Simulation summary

Formula; Symmetry; Case; Functional; Remark; Result; lab value
CdHgZn2S4; P3m1; (11-20) surface, 9.8 Å film; DFT (PBEsol); -; ionization potential (IP) 5.80 eV; -
W3NbS7Se; P3m1; Cl substitutional on S (Cl_S) (site 1 of 7), site fraction 1/21; r2SCAN+D3(BJ); doubtful: the average over energy may be far from the value at the Fermi level itself, and can even change the other way; electronic DOS in a window of about ±0.4 eV centered on the Fermi energy 0.180 states/eV per atom; -
SnGe2SeTe2; Cm; -; PW91; -; hole effective mass mh* harmonically averaged over directions 0.279 m_0; -
NiCu4La; Cmmm; -; PET-OMat-S (machine-learned potential); -; enthalpy of formation -0.19 eV/atom; NiCu4La (P6/mmm): formation enthalpy = -93.3 kJ/mol (298 K)
hexagonal Laves phase Mg2Ca; -; (10-10) face, 5.4 Å slab; r2SCAN meta-GGA; -; "average nearest-neighbor distance ⟨dNN⟩ 3.182 Å; film thickness measured between the outermost atomic centers 3.749 Å; shortest nearest-neighbor distance 3.010 Å"; -
AlN; Fm-3m; (110) surface, 21.5 Å film; DFT (PBEsol); -; theoretical minimum direct band gap 1.276 eV; AlN (F-43m): smallest direct gap = 5.93 eV (film, spectroscopic ellipsometry)
MgSc2Ga2; P4/mbm; (100) surface, 3.6 Å film; r2SCAN meta-GGA; -; workfunction 3.39 eV; -
Zn3Mg3S5Se; P3m1; neutral Se on the S site (Se_S) (site 5 of 5), 36-atom host supercell, chemical potentials taken from the elemental phases; PET-OMat-S (machine-learned potential); -; defect formation energy 0.20 eV; -
delta′-NbN; P63/mmc; -; PET-OMAD-S (machine-learned potential); -; V/N 10.5 Å3/atom; volume = 10.55 Å³/atom (diffraction)
2H-molybdenum ditelluride; P63/mmc; Sb substitutional on Te (Sb_Te), 25% Sb doping; r2SCAN+rVV10; -; "lattice parameter a 3.501 Å; lattice constant c 14.01 Å; ⟨d⟩ from the doped site to its 3 NNs 2.780 Å; relative change in mean atomic volume -3.875 %"; -
SnMn3; P63/mmc; (0001) face, 8.5 Å slab; DFT (PBEsol); -; workfunction 4.51 eV; -
FeMnVTi; P4mm; (110) face, 6.1 Å slab; DFT (PBEsol); doubtful; γ_surf 3.09 J/m2; -
NiIr2; P-3m1; -; DFT (PBE); -; net magnetic moment μ 0.07 μB/atom; -
ZnPdMg4; C2/m; (100) face, 5.0 Å slab; PET-OMat-S (machine-learned potential); -; γ_surf 0.64 J/m2; -
zircon-type yttrium orthophosphate; -; -; SevenNet-0 (machine-learned potential); -; V/N 12.3 Å3/atom; volume = 11.87 Å³/atom (diffraction)
GeBi2Te4; -; neutral Bi-on-Te antisite (6-fold site) in a sheet, under +1% of biaxial strain in its plane, 28-atom cell; PW91; doubtful; "total magnetic moment per cell 0.991 μB; largest local spin magnetic moment μ_spin 0.218 μB"; -
TiSiGe; Fdd2; -; DFT (PBE); -; V/N 15.2 Å3/atom; -
Pd3Ti5Si8; Pm; -; MACE-MPA-0 (machine-learned potential); -; V/N 14.7 Å3/atom; -
Hf3S5Se; Cm; 2D sheet, number of layers: 2; GLLB-SC; doubtful; conduction-band effective mass 0.46 m_0; -
Li2PNO6; R32; Mg substitutional on Li (Mg_Li), site fraction 1/8; AM05; -; "theoretical max. energy gap near EF 2.620 eV; theoretical energy separation between the highest filled and lowest empty states 0.000 eV"; -
Fe2AsI; P4mm; 2D sheet, 1 monolayer; PBE+rVV10L; -; theoretical bandgap 0.00 eV; -
Ni2Rh2PtRu; C2/m; -; DFT (PBEsol); -; enthalpy of formation 0.05 eV/atom; -
AlGa4P2As3; R3m; -; optB88-vdW; -; hole effective mass mh* harmonically averaged over directions 0.153 m_0; -
PdCo; C2/m; (001) face, 17.5 Å slab; r2SCAN meta-GGA; doubtful: it includes the strain energy of another functional's geometry; γ_surf 1.71 J/m2; -